Relaxed structures from a DFT study of Al on C's site in Si2CN4 (Aea2)

They can include metastable forms and reference structures, such as a clean host or a free molecule. Learned potentials proposed many of the starting structures, and made any amorphous part.

A periodic cell (AlC23N96Si48, charge -2, atomic moments summing to 0.6 μB), relaxed in r2SCAN:
168
Lattice="0 -13.9259 0 0 0 -14.5487 10.9346 -6.963 -7.2743" pbc="T T T"
N 10.605 -19.445 -21.101
N 10.275 -16.795 -21.118
Al 10.278 -7.178 -20.84
N 8.871 -7.904 -19.651
Si 8.85 -9.66 -19.526
Si 7.674 -18.157 -19.382
Si 10.361 -16.688 -19.415
C 8.053 -7.074 -18.996
N 7.895 -5.834 -19.005
N 10.606 -15.08 -18.939
C 10.921 -13.921 -18.943
N 8.873 -17.136 -18.65
N 7.529 -10.469 -18.677
N 10.279 -10.183 -18.676
Si 8.709 -16.695 -17
Si 7.7 -10.993 -17.043
Si 4.904 -9.759 -16.97
Si 10.44 -9.764 -17.023
Si 5.999 -4.12 -16.996
C 8.2 -13.851 -16.855
N 8.079 -12.649 -16.904
C 10.929 -20.846 -16.797
N 8.318 -15.052 -16.758
N 10.81 -8.122 -16.799
N 5.212 -8.123 -16.677
C 5.441 -6.938 -16.745
N 5.641 -5.751 -16.735
N 6.179 -10.695 -16.256
N 7.497 -17.653 -16.224
N 10.217 -17.051 -16.218
N 3.4 -10.17 -16.225
N 8.928 -10.093 -16.237
N 4.775 -3.175 -16.23
Si 7.662 -18.036 -14.562
Si 4.918 -16.749 -14.557
Si 6.019 -11.096 -14.588
Si 8.759 -9.755 -14.561
Si 2.249 -4.251 -14.561
Si 10.383 -16.714 -14.543
Si 3.216 -9.844 -14.544
C 5.497 -13.931 -14.357
N 5.705 -12.743 -14.366
Si 0.379 -11.182 -14.446
C 2.872 -7.015 -14.353
N 2.917 -5.809 -14.401
N 5.31 -15.121 -14.293
N 10.765 -15.089 -14.269
N 8.393 -8.126 -14.284
C 8.225 -6.932 -14.334
N 8.061 -5.738 -14.319
N 2.855 -8.217 -14.247
N 0.246 -1.53 -14.204
N 6.149 -17.708 -13.804
N 8.873 -17.076 -13.789
N 2.005 -10.801 -13.81
N 7.528 -10.719 -13.821
N 4.767 -10.186 -13.824
N 10.268 -10.127 -13.808
N 0.698 -4.188 -13.833
N 3.407 -3.185 -13.811
Si 4.91 -9.804 -12.155
Si 8.729 -16.75 -12.101
Si 2.142 -11.124 -12.143
Si 7.671 -11.093 -12.142
Si 10.426 -9.801 -12.122
Si 0.57 -4.224 -12.125
Si 5.999 -4.154 -12.132
Si 3.272 -2.8 -12.144
C 2.731 -13.919 -11.85
C 8.197 -13.925 -11.89
N 8.021 -12.731 -11.896
N 5.261 -8.166 -11.909
N 10.807 -8.178 -11.852
C 5.455 -6.977 -11.925
N 5.644 -5.787 -11.884
N 3.004 -15.093 -11.829
N 8.372 -15.117 -11.831
N 2.485 -12.742 -11.777
N 0.297 -5.796 -11.565
N 7.508 -17.723 -11.372
N 10.233 -17.142 -11.361
N 6.153 -10.733 -11.397
N 0.678 -10.648 -11.366
N 3.409 -10.175 -11.396
N 8.902 -10.152 -11.387
N 2.071 -3.762 -11.383
N 4.787 -3.19 -11.384
Si 7.665 -18.112 -9.694
Si 10.405 -16.835 -9.662
Si 4.961 -16.742 -9.715
Si 5.988 -11.088 -9.719
Si 0.496 -11.049 -9.716
Si 3.245 -9.775 -9.733
Si 8.784 -9.839 -9.684
Si 2.231 -4.119 -9.713
N 5.348 -15.114 -9.468
C 5.467 -13.915 -9.501
N 0.12 -12.684 -9.456
N 5.583 -12.714 -9.48
N 2.879 -8.137 -9.501
C 8.234 -7.013 -9.472
C 2.753 -6.937 -9.489
N 7.981 -5.833 -9.495
N 10.792 -15.211 -9.418
N 8.47 -8.194 -9.404
N 2.635 -5.738 -9.416
N 7.498 -10.751 -8.973
N 2.018 -10.712 -8.955
N 10.256 -10.327 -8.973
N 4.761 -10.123 -8.968
N 0.718 -3.748 -8.96
N 3.445 -3.146 -8.961
N 6.157 -17.718 -8.945
N 8.876 -17.158 -8.94
Si 8.713 -16.738 -7.267
Si 2.18 -11.077 -7.286
Si 7.666 -11.123 -7.295
Si 10.54 -9.925 -7.278
Si 4.916 -9.754 -7.292
Si 0.561 -4.113 -7.291
Si 6.009 -4.121 -7.258
Si 3.292 -2.784 -7.29
N 8.062 -15.177 -7.121
C 8.006 -13.973 -7.12
C 2.717 -13.898 -7.06
N 7.9 -12.775 -7.074
N 2.88 -15.091 -7.038
N 2.548 -12.705 -7.025
N 5.247 -8.119 -7.035
C 0.01 -6.934 -7.042
C 5.402 -6.923 -7.045
N 0.19 -5.742 -7.029
N 5.531 -5.726 -7.004
N 8.947 -10.278 -6.57
N 7.531 -17.769 -6.516
N 0.671 -10.721 -6.525
N 6.155 -10.687 -6.545
N 3.406 -10.13 -6.527
N 2.079 -3.761 -6.546
N 4.808 -3.105 -6.529
Si 0.523 -11.113 -4.851
Si 6.045 -10.989 -4.858
Si 2.243 -4.128 -4.873
Si 4.954 -16.664 -4.846
Si 3.238 -9.784 -4.843
N 5.265 -15.008 -4.602
C 5.528 -13.828 -4.609
N 0.169 -12.751 -4.631
N 5.798 -12.65 -4.563
N 2.84 -8.157 -4.592
C 2.749 -6.955 -4.64
N 2.657 -5.752 -4.638
C 0.019 -0.02 -4.626
N 6.158 -17.64 -4.106
N 2.027 -10.756 -4.086
N 4.762 -10.11 -4.105
N 0.717 -3.817 -4.133
N 3.433 -3.14 -4.114
Si 0.569 -4.233 -2.461
Si 2.165 -11.149 -2.395
Si 3.251 -2.838 -2.422
N 0.296 -5.888 -2.304
C 2.726 -13.96 -2.185
N 2.621 -12.76 -2.2
C 0.069 -7.068 -2.243
N 2.87 -15.153 -2.142
N 2.072 -3.861 -1.695
N 0.653 -10.854 -1.637

A periodic cell (AlC11N48Si24, charge -1), relaxed in r2SCAN with forces of up to 0.21 eV/Å left:
84
Lattice="10.9346 0 0 5.4673 -6.963 -7.2743 5.4673 6.963 -7.2743" pbc="T T T"
C 16.363 0.021 -14.318
Al 10.478 -0.21 -13.69
N 19.863 -0.97 -12.368
C 19.265 0.074 -12.045
N 13.935 -1.153 -11.809
C 13.687 0.028 -11.837
N 18.787 1.135 -11.785
N 13.454 1.211 -11.783
Si 7.666 -4.102 -9.712
Si 13.15 -4.146 -9.697
Si 15.889 -2.879 -9.684
Si 10.41 -2.826 -9.711
Si 16.931 2.774 -9.725
Si 11.429 2.867 -9.723
Si 14.216 4.121 -9.685
Si 8.685 4.152 -9.703
N 16.652 1.121 -9.558
N 16.312 -1.26 -9.454
N 10.732 -1.17 -9.522
C 16.47 -0.068 -9.526
C 10.894 0.028 -9.536
N 11.039 1.225 -9.513
N 7.499 3.149 -8.953
N 12.94 3.202 -8.965
N 15.681 3.622 -8.954
N 17.085 -3.854 -8.924
N 11.636 -3.763 -8.941
N 8.897 -3.17 -8.943
N 14.362 -3.183 -8.945
N 10.208 3.814 -8.948
Si 11.465 -4.125 -7.268
Si 8.704 -2.843 -7.262
Si 14.192 -2.781 -7.277
Si 7.7 2.731 -7.282
Si 13.116 2.815 -7.301
Si 15.997 3.972 -7.269
Si 10.366 4.16 -7.274
Si 5.875 -4.18 -7.187
N 8.393 1.181 -7.156
N 13.531 -1.231 -7.095
C 8.333 -0.024 -7.088
C 13.496 -0.026 -7.114
N 13.419 1.174 -7.083
N 11.052 -5.746 -7.018
N 8.301 -1.225 -6.969
N 5.804 5.366 -6.953
N 10.747 5.788 -7.004
N 5.142 -5.5 -6.602
N 15.746 -2.861 -6.564
N 14.393 3.674 -6.559
N 7.493 -3.817 -6.536
N 13.002 -3.823 -6.528
N 10.248 -3.15 -6.525
N 6.144 2.745 -6.544
N 11.614 3.216 -6.534
N 8.856 3.793 -6.521
Si 7.633 -4.127 -4.859
Si 13.104 -4.136 -4.854
Si 4.896 -2.76 -4.859
Si 11.508 2.885 -4.853
Si 14.306 4.179 -4.943
Si 10.379 -2.771 -4.849
Si 6.034 2.726 -4.833
Si 8.728 4.167 -4.848
N 10.729 -1.126 -4.609
C 11.022 0.047 -4.618
N 11.329 1.216 -4.58
N 5.106 -1.153 -4.38
C 5.428 0.005 -4.374
N 5.74 1.164 -4.264
N 6.142 -3.692 -4.103
N 11.605 -3.746 -4.113
N 3.405 -3.234 -4.099
N 8.866 -3.148 -4.108
N 7.522 3.203 -4.093
N 12.987 3.425 -4.096
N 4.806 3.74 -4.11
N 10.234 3.749 -4.097
N 2.656 1.228 -2.379
C 2.727 0.023 -2.311
N 2.821 -1.179 -2.229
C 8.252 -0.006 -2.172
N 8.05 1.183 -2.189
N 8.456 -1.195 -2.091

A periodic cell (AlC23N96Si48, charge +2, atomic moments summing to 0.7 μB), relaxed in r2SCAN:
168
Lattice="0 -13.9259 0 0 0 -14.5487 10.9346 -6.963 -7.2743" pbc="T T T"
N 10.273 -17.433 -21.086
Si 7.65 -18.021 -19.419
Si 10.44 -16.864 -19.441
N 10.895 -15.231 -19.361
Si 8.773 -9.712 -19.406
C 8.236 -6.909 -19.158
N 8.004 -5.727 -19.192
N 8.479 -8.087 -19.062
N 8.909 -17.095 -18.67
N 7.541 -10.677 -18.665
N 10.259 -10.173 -18.651
Si 8.746 -16.702 -16.998
Si 7.7 -11.048 -16.991
Si 4.913 -9.773 -16.967
Si 10.425 -9.773 -16.982
Si 6.005 -4.133 -16.989
N 8.371 -15.071 -16.753
C 8.224 -13.873 -16.77
N 10.881 -8.16 -16.776
N 8.066 -12.678 -16.724
C 5.388 -6.945 -16.711
N 5.625 -5.761 -16.724
N 5.131 -8.125 -16.633
N 2.7 -15.242 -16.339
N 7.507 -17.656 -16.235
N 10.252 -17.07 -16.234
N 6.175 -10.699 -16.231
N 3.415 -10.289 -16.216
N 8.902 -10.073 -16.226
N 4.762 -3.156 -16.239
Si 7.649 -17.987 -14.553
Si 4.868 -16.677 -14.587
Si 10.409 -16.706 -14.556
Si 0.576 -11.475 -14.552
Si 6.045 -11.053 -14.563
Si 8.752 -9.698 -14.552
Si 2.138 -4.325 -14.566
Si 3.221 -9.934 -14.542
N 4.614 -14.933 -14.35
N 0.986 -13.752 -14.406
C 5.218 -13.839 -14.371
N 0.514 -1.145 -14.36
Al 2.414 -15.102 -14.315
N 10.77 -15.085 -14.295
C 10.92 -13.89 -14.292
N 5.707 -12.756 -14.346
N 2.742 -8.319 -14.269
N 8.386 -8.062 -14.303
C 2.671 -7.116 -14.266
C 8.132 -6.883 -14.299
N 2.6 -5.902 -14.201
N 7.859 -5.706 -14.235
N 3.277 -3.126 -13.886
N 6.134 -17.495 -13.8
N 8.896 -17.073 -13.791
N 2.083 -11.033 -13.777
N 7.529 -10.68 -13.798
N 4.762 -10.195 -13.798
N 10.255 -10.081 -13.797
N 0.665 -3.842 -13.807
N 2.684 -15.129 -12.308
Si 8.757 -16.705 -12.109
Si 2.225 -11.156 -12.053
Si 7.694 -11.049 -12.116
Si 10.433 -9.772 -12.113
Si 4.943 -9.742 -12.136
Si 0.49 -4.224 -12.127
Si 5.981 -4.055 -12.139
Si 3.195 -2.878 -12.126
N 5.248 -8.083 -11.971
C 0.051 -7.066 -12.001
C 5.415 -6.886 -11.992
N 5.562 -5.686 -11.982
C 2.653 -13.959 -11.89
C 8.244 -13.875 -11.887
N 8.032 -12.688 -11.885
N 0.158 -5.866 -11.878
N 8.449 -15.065 -11.837
N 10.893 -8.177 -11.797
N 2.615 -12.802 -11.625
N 7.486 -17.634 -11.381
N 10.258 -17.143 -11.361
N 6.181 -10.668 -11.37
N 3.435 -10.148 -11.379
N 8.912 -10.09 -11.365
N 2.019 -3.832 -11.369
N 4.724 -3.106 -11.402
N 0.7 -10.835 -11.349
Si 7.649 -18.028 -9.709
Si 10.462 -16.853 -9.674
Si 4.901 -16.683 -9.703
Si 0.534 -11.116 -9.653
Si 6.047 -11.049 -9.691
Si 3.286 -9.772 -9.692
Si 8.783 -9.73 -9.685
Si 2.194 -4.16 -9.671
N 5.205 -15.042 -9.507
C 5.454 -13.86 -9.495
N 2.895 -8.152 -9.468
C 2.748 -6.958 -9.457
C 8.216 -6.921 -9.463
N 7.978 -5.739 -9.482
C 0.036 -13.923 -9.436
N 5.683 -12.681 -9.446
N 8.455 -8.101 -9.385
N 2.605 -5.763 -9.393
N 0.144 -12.725 -9.32
N 6.141 -17.626 -8.962
N 8.918 -17.115 -8.955
N 2.069 -10.744 -8.951
N 4.811 -10.099 -8.952
N 3.395 -3.143 -8.957
N 7.565 -10.704 -8.945
N 10.308 -10.116 -8.95
N 0.677 -3.799 -8.945
Si 8.8 -16.77 -7.278
Si 2.232 -11.076 -7.27
Si 7.763 -11.062 -7.27
Si 4.985 -9.738 -7.275
Si 10.517 -9.635 -7.29
Si 0.516 -4.122 -7.263
Si 5.982 -4.077 -7.282
Si 3.238 -2.782 -7.273
C 5.489 -6.91 -7.051
N 2.852 -15.09 -7.017
N 8.659 -15.087 -7.007
C 2.725 -13.892 -7.027
C 8.412 -13.896 -7.029
N 2.597 -12.695 -6.975
N 8.188 -12.703 -7.004
N 5.342 -8.107 -7.006
N 0.13 -5.732 -6.95
N 5.638 -5.712 -7.04
N 8.956 -9.983 -6.555
N 7.493 -17.615 -6.535
N 0.705 -10.704 -6.543
N 6.221 -10.71 -6.537
N 3.462 -10.112 -6.531
N 2.037 -3.767 -6.524
N 4.757 -3.122 -6.517
Si 0.537 -11.112 -4.885
Si 6.033 -11.057 -4.862
Si 3.277 -9.758 -4.861
Si 2.197 -4.151 -4.858
Si 4.91 -16.682 -4.84
N 0.193 -12.745 -4.651
C 0.065 -13.942 -4.622
C 5.461 -13.872 -4.596
N 5.672 -12.686 -4.59
N 2.864 -8.149 -4.579
C 2.764 -6.948 -4.615
N 2.671 -5.745 -4.583
N 5.24 -15.058 -4.525
N 6.138 -17.659 -4.105
N 2.055 -10.754 -4.124
N 4.79 -10.11 -4.099
N 0.671 -3.853 -4.105
N 3.374 -3.116 -4.093
Si 2.222 -11.212 -2.493
N 2.682 -12.895 -2.443
Si 0.487 -4.247 -2.438
Si 3.211 -2.915 -2.412
C 2.688 -14.056 -2.196
C 0.06 -7.09 -2.165
N 0.063 -5.878 -2.178
N 0.068 -8.302 -2.092
N 0.693 -11.03 -1.681
N 2.042 -3.965 -1.694

A periodic cell (AlC23N96Si48, charge -3), relaxed in r2SCAN:
168
Lattice="0 -13.9259 0 0 0 -14.5487 10.9346 -6.963 -7.2743" pbc="T T T"
N 10.842 -8.056 -21.69
N 10.209 -16.906 -21.089
Al 10.507 -6.725 -20.641
Si 8.75 -9.605 -19.451
C 8.809 -6.835 -19.483
Si 7.732 -18.147 -19.384
Si 10.343 -16.648 -19.378
N 10.671 -15.021 -19.068
C 10.9 -13.841 -19.129
N 8.362 -8.036 -19.131
N 8.13 -5.764 -19.098
N 7.543 -10.682 -18.695
N 10.259 -10.097 -18.661
N 8.822 -16.981 -18.64
Si 8.701 -16.701 -16.964
Si 7.709 -11.056 -17.037
Si 4.971 -9.776 -17.026
Si 10.425 -9.748 -17.005
Si 6.005 -4.162 -16.997
N 8.113 -12.686 -16.782
N 5.423 -8.164 -16.845
C 5.531 -6.968 -16.794
C 10.931 -20.862 -16.741
C 8.215 -13.887 -16.726
N 10.851 -8.142 -16.665
N 5.608 -5.769 -16.656
N 8.32 -15.084 -16.595
N 6.182 -10.751 -16.265
N 3.449 -10.066 -16.258
N 7.499 -17.694 -16.216
N 10.213 -17.077 -16.195
N 8.914 -10.11 -16.236
N 4.785 -3.182 -16.237
Si 7.663 -18.088 -14.559
Si 4.956 -16.762 -14.559
Si 6.026 -11.119 -14.592
Si 8.754 -9.796 -14.562
Si 3.381 -9.609 -14.585
Si 10.384 -16.757 -14.524
N 3.407 -7.918 -14.503
Si 2.176 -4.062 -14.545
C 5.542 -13.956 -14.35
Si 0.6 -10.924 -14.439
C 2.97 -6.802 -14.392
N 5.43 -15.156 -14.299
N 5.677 -12.758 -14.343
C 8.222 -6.981 -14.316
N 8.07 -5.785 -14.315
N 10.763 -15.133 -14.216
N 8.383 -8.174 -14.244
N 2.572 -5.676 -14.238
N 6.146 -17.768 -13.798
N 8.871 -17.125 -13.777
N 7.545 -10.789 -13.833
N 2.071 -10.281 -13.801
N 4.831 -10.165 -13.83
N 10.269 -10.163 -13.817
N 0.664 -3.76 -13.832
N 3.433 -3.116 -13.812
N 0.705 -12.273 -13.461
Si 1.917 -11.301 -12.358
Si 7.663 -11.146 -12.154
Si 0.524 -4.077 -12.164
Si 8.724 -16.796 -12.098
Si 4.859 -9.893 -12.127
Si 10.408 -9.822 -12.135
Si 6.004 -4.236 -12.127
Si 3.296 -2.808 -12.125
C 8.195 -13.977 -11.889
N 8.047 -12.782 -11.914
N 10.766 -8.188 -11.874
C 5.466 -7.065 -11.89
N 5.676 -5.871 -11.887
N 8.346 -15.172 -11.807
N 3.064 -15.11 -11.789
C 2.816 -13.926 -11.787
N 5.267 -8.249 -11.835
N 0.192 -5.697 -11.836
N 2.629 -12.74 -11.683
N 7.518 -17.786 -11.371
N 10.244 -17.145 -11.354
N 6.146 -10.819 -11.405
N 3.36 -10.268 -11.435
N 8.89 -10.195 -11.407
N 2.054 -3.752 -11.396
N 4.794 -3.266 -11.378
N 0.641 -10.614 -11.336
Si 3.225 -9.872 -9.799
Si 7.685 -18.116 -9.683
Si 4.953 -16.812 -9.71
Si 10.403 -16.773 -9.672
Si 0.491 -11.062 -9.718
Si 5.989 -11.149 -9.721
Si 8.734 -9.82 -9.725
Si 2.203 -4.179 -9.739
N 8.299 -8.191 -9.566
N 5.333 -15.183 -9.454
C 5.493 -13.987 -9.481
N 0.101 -12.698 -9.462
N 2.874 -8.211 -9.527
C 2.719 -7.017 -9.546
C 8.213 -6.995 -9.491
N 2.569 -5.814 -9.502
N 10.792 -15.139 -9.442
N 5.666 -12.795 -9.449
N 8.11 -5.795 -9.381
N 8.873 -17.101 -8.955
N 7.498 -10.764 -8.979
N 4.74 -10.21 -8.986
N 10.23 -10.169 -8.983
N 0.698 -3.795 -8.973
N 3.436 -3.236 -8.963
N 6.162 -17.772 -8.948
N 2.005 -10.758 -8.943
Si 8.682 -16.702 -7.279
Si 2.174 -11.127 -7.288
Si 7.696 -11.064 -7.285
Si 4.905 -9.813 -7.32
Si 10.42 -9.601 -7.3
Si 0.552 -4.155 -7.302
Si 6.019 -4.175 -7.257
Si 3.282 -2.853 -7.296
N 2.896 -15.146 -7.065
N 8.144 -15.108 -7.121
C 2.714 -13.955 -7.07
C 8.1 -13.903 -7.095
N 5.224 -8.17 -7.101
C 5.431 -6.984 -7.068
N 2.529 -12.764 -7.016
N 8.03 -12.704 -7.02
C 0.002 -6.978 -7.023
N 0.178 -5.786 -7.035
N 5.599 -5.792 -7.003
N 6.147 -10.736 -6.565
N 8.896 -10.12 -6.558
N 7.515 -17.715 -6.527
N 0.671 -10.769 -6.507
N 3.403 -10.183 -6.534
N 2.061 -3.805 -6.534
N 4.788 -3.192 -6.536
Si 4.966 -16.753 -4.858
Si 6.049 -11.084 -4.886
Si 3.266 -9.817 -4.859
Si 2.221 -4.156 -4.854
Si 0.538 -11.133 -4.827
N 5.311 -15.111 -4.626
C 5.512 -13.92 -4.649
N 0.188 -12.768 -4.57
N 5.708 -12.73 -4.617
N 2.895 -8.179 -4.618
C 2.757 -6.982 -4.636
N 2.615 -5.784 -4.602
C 0.008 -0.034 -4.608
N 6.165 -17.72 -4.111
N 2.042 -10.753 -4.072
N 4.783 -10.176 -4.136
N 0.7 -3.813 -4.116
N 3.432 -3.173 -4.117
Si 2.214 -11.084 -2.373
Si 0.532 -4.134 -2.42
Si 3.277 -2.799 -2.439
N 2.959 -15.084 -2.209
C 2.785 -13.893 -2.173
C 0.041 -6.982 -2.2
N 0.235 -5.793 -2.191
N 2.656 -12.694 -2.114
N 2.051 -3.746 -1.689
N 0.674 -10.78 -1.636

A periodic cell (AlC11N48Si24, charge -1), relaxed in r2SCAN with forces of up to 0.23 eV/Å left:
84
Lattice="10.9346 0 0 5.4673 -6.963 -7.2743 5.4673 6.963 -7.2743" pbc="T T T"
C 16.451 -0.038 -14.321
Al 11.389 0.213 -13.694
N 12.932 0.958 -12.377
C 13.537 -0.085 -12.062
N 19.335 -1.225 -11.774
N 14.03 -1.14 -11.811
C 19.121 -0.038 -11.833
N 18.892 1.147 -11.81
Si 13.188 -4.158 -9.706
Si 7.648 -4.126 -9.684
Si 10.44 -2.882 -9.723
Si 15.87 -2.773 -9.73
Si 11.465 2.81 -9.713
Si 16.919 2.875 -9.68
Si 8.729 4.145 -9.698
Si 14.204 4.095 -9.715
N 16.127 -1.114 -9.593
N 10.825 -1.24 -9.512
C 10.983 -0.044 -9.533
C 16.335 0.068 -9.525
N 11.154 1.153 -9.518
N 16.516 1.255 -9.419
N 17.124 -3.608 -8.954
N 8.931 -3.218 -8.963
N 14.369 -3.15 -8.954
N 11.663 -3.83 -8.949
N 7.51 3.194 -8.947
N 12.976 3.161 -8.944
N 10.238 3.744 -8.943
N 15.72 3.854 -8.928
Si 11.508 -4.176 -7.273
Si 5.87 -3.97 -7.272
Si 8.756 -2.825 -7.3
Si 14.167 -2.737 -7.281
Si 7.679 2.776 -7.283
Si 13.171 2.833 -7.263
Si 10.41 4.108 -7.272
N 13.466 -1.189 -7.153
Si 15.994 4.18 -7.189
N 8.459 -1.183 -7.081
C 8.376 0.017 -7.126
C 13.538 0.015 -7.089
N 8.333 1.221 -7.122
N 11.135 -5.805 -6.997
N 16.064 -5.365 -6.964
N 13.582 1.216 -6.975
N 10.825 5.73 -7.033
N 7.474 -3.679 -6.561
N 6.128 2.863 -6.566
N 5.783 5.502 -6.6
N 13.017 -3.803 -6.52
N 10.257 -3.235 -6.536
N 15.724 -2.744 -6.544
N 11.626 3.134 -6.525
N 8.874 3.808 -6.532
N 14.377 3.811 -6.536
Si 7.561 -4.19 -4.947
Si 10.363 -2.903 -4.854
Si 6.04 2.756 -4.862
Si 8.77 4.127 -4.86
Si 14.235 4.116 -4.858
Si 13.146 -4.176 -4.846
Si 4.904 -2.732 -4.833
Si 11.49 2.756 -4.849
N 10.548 -1.234 -4.585
C 10.851 -0.063 -4.621
N 11.137 1.111 -4.61
C 5.517 -0.013 -4.378
N 5.833 1.147 -4.388
N 5.214 -1.174 -4.263
N 6.128 -3.755 -4.112
N 11.636 -3.768 -4.096
N 8.883 -3.44 -4.097
N 3.413 -3.202 -4.095
N 13.004 3.132 -4.108
N 7.529 3.233 -4.101
N 4.792 3.683 -4.103
N 10.265 3.734 -4.114
N 8.271 -1.235 -2.384
C 8.212 -0.029 -2.321
N 2.927 -1.176 -2.183
C 2.687 0.005 -2.165
N 8.128 1.174 -2.245
N 2.44 1.186 -2.079

A periodic cell (AlC23N96Si48, charge -1), relaxed in r2SCAN:
168
Lattice="0 -13.9259 0 0 0 -14.5487 10.9346 -6.963 -7.2743" pbc="T T T"
N 10.577 -19.273 -21.546
N 10.233 -16.646 -21.101
Si 7.658 -18.079 -19.418
Si 10.347 -16.638 -19.393
Si 8.783 -9.762 -19.412
C 8.206 -6.962 -19.118
N 7.946 -5.785 -19.104
N 8.458 -8.139 -19.046
N 10.651 -15.087 -18.798
N 8.854 -17.111 -18.656
N 7.519 -10.711 -18.673
N 10.254 -10.236 -18.644
Si 8.694 -16.764 -16.982
Si 7.68 -11.114 -17.01
Si 4.942 -9.798 -16.999
Si 10.432 -9.846 -16.988
Si 5.968 -4.149 -16.993
C 8.173 -13.951 -16.757
N 8.042 -12.752 -16.777
C 5.454 -6.973 -16.771
N 8.292 -15.149 -16.672
N 5.33 -8.172 -16.741
N 10.821 -8.21 -16.736
N 5.579 -5.774 -16.741
N 3.433 -10.146 -16.25
N 7.484 -17.745 -16.238
N 10.209 -17.145 -16.237
N 6.166 -10.764 -16.245
N 8.911 -10.18 -16.233
N 4.775 -3.165 -16.221
Si 7.641 -18.109 -14.569
Si 10.369 -16.774 -14.567
Si 6.013 -11.131 -14.57
Si 0.368 -10.901 -14.573
Si 3.264 -9.767 -14.581
Si 8.748 -9.814 -14.563
Si 2.212 -4.161 -14.559
Si 4.933 -16.768 -14.539
C 2.903 -6.925 -14.4
N 2.858 -5.721 -14.414
N 5.376 -15.158 -14.258
N 10.742 -15.146 -14.312
C 5.516 -13.962 -14.315
C 10.921 -13.955 -14.318
N 5.66 -12.764 -14.306
N 8.377 -8.187 -14.304
N 2.992 -8.125 -14.335
C 8.209 -6.995 -14.337
N 8.045 -5.802 -14.313
N 1.976 -10.629 -13.856
N 6.127 -17.782 -13.8
N 8.851 -17.129 -13.826
N 7.521 -10.762 -13.804
N 4.768 -10.2 -13.822
N 10.258 -10.166 -13.803
N 0.659 -4.082 -13.842
N 3.401 -3.133 -13.793
N 0.342 -1.446 -13.833
Al 0.446 -13.687 -13.706
N 1.984 -12.968 -12.396
Si 2.066 -11.163 -12.252
Si 8.688 -16.754 -12.155
C 2.586 -14.007 -12.06
Si 7.693 -11.103 -12.119
Si 4.89 -9.893 -12.14
Si 10.407 -9.767 -12.13
Si 0.563 -4.2 -12.142
Si 5.996 -4.23 -12.12
Si 3.294 -2.828 -12.118
C 10.9 -20.86 -11.901
N 8.252 -15.136 -11.925
C 8.17 -13.933 -11.918
N 8.081 -12.73 -11.86
N 10.752 -8.13 -11.908
C 5.388 -7.056 -11.882
N 5.656 -5.877 -11.869
N 3.08 -15.058 -11.784
N 5.106 -8.231 -11.84
N 0.347 -5.807 -11.665
C 0.025 -6.964 -11.649
N 7.506 -17.75 -11.387
N 10.215 -17.056 -11.415
N 6.166 -10.77 -11.382
N 0.639 -10.708 -11.41
N 3.402 -10.436 -11.402
N 8.903 -10.131 -11.363
N 2.054 -3.738 -11.371
N 4.788 -3.246 -11.37
Si 10.355 -16.623 -9.75
Si 3.228 -9.889 -9.762
Si 7.693 -18.046 -9.693
Si 4.947 -16.775 -9.701
Si 0.485 -11.123 -9.745
Si 6.027 -11.117 -9.697
Si 8.763 -9.733 -9.675
N 2.844 -8.237 -9.654
Si 2.223 -4.195 -9.713
N 10.605 -14.968 -9.608
N 0.14 -12.773 -9.557
C 2.732 -7.036 -9.597
N 5.281 -15.132 -9.483
C 5.487 -13.945 -9.481
C 10.852 -13.794 -9.523
N 8.305 -8.125 -9.471
C 8.206 -6.924 -9.459
N 2.626 -5.834 -9.498
C 0.006 -0.048 -9.533
N 5.688 -12.756 -9.428
N 8.071 -5.73 -9.412
N 8.862 -17.01 -8.968
N 2 -10.796 -8.967
N 7.53 -10.717 -8.953
N 4.748 -10.186 -8.985
N 3.435 -3.226 -8.953
N 6.167 -17.714 -8.948
N 10.276 -10.021 -8.913
N 0.713 -3.842 -8.944
Si 8.675 -16.612 -7.288
Si 2.172 -11.131 -7.286
Si 7.712 -11.033 -7.27
Si 4.908 -9.783 -7.313
Si 0.547 -4.177 -7.266
Si 6.019 -4.138 -7.273
Si 3.268 -2.848 -7.283
Si 10.545 -9.714 -7.178
N 7.991 -15.062 -7.134
C 2.707 -13.954 -7.059
C 8.051 -13.858 -7.079
N 5.218 -8.137 -7.097
C 5.437 -6.951 -7.08
N 2.868 -15.148 -7.044
N 2.544 -12.759 -7.02
N 8.081 -12.656 -6.968
N 0.165 -5.8 -6.992
N 5.638 -5.764 -7.008
N 6.163 -10.692 -6.553
N 7.53 -17.689 -6.534
N 0.662 -10.762 -6.538
N 3.401 -10.162 -6.55
N 8.925 -10.073 -6.536
N 2.059 -3.813 -6.516
N 4.784 -3.176 -6.532
Si 4.935 -16.728 -4.86
Si 0.501 -11.084 -4.851
Si 6.015 -11.081 -4.885
Si 3.256 -9.788 -4.87
Si 2.204 -4.135 -4.827
C 5.479 -13.907 -4.653
N 5.303 -15.099 -4.609
N 0.108 -12.702 -4.574
N 5.661 -12.716 -4.64
N 2.901 -8.153 -4.62
C 2.73 -6.958 -4.612
N 2.559 -5.766 -4.548
N 6.142 -17.7 -4.112
N 2.027 -10.738 -4.117
N 4.775 -10.149 -4.127
N 0.698 -3.735 -4.089
N 3.423 -3.154 -4.102
Si 2.138 -11.041 -2.416
Si 0.528 -4.038 -2.394
Si 3.271 -2.76 -2.427
N 2.966 -15.036 -2.222
C 2.679 -13.864 -2.19
N 2.399 -12.692 -2.1
N 0.149 -5.657 -2.121
N 0.679 -10.509 -1.704
N 2.054 -3.706 -1.668
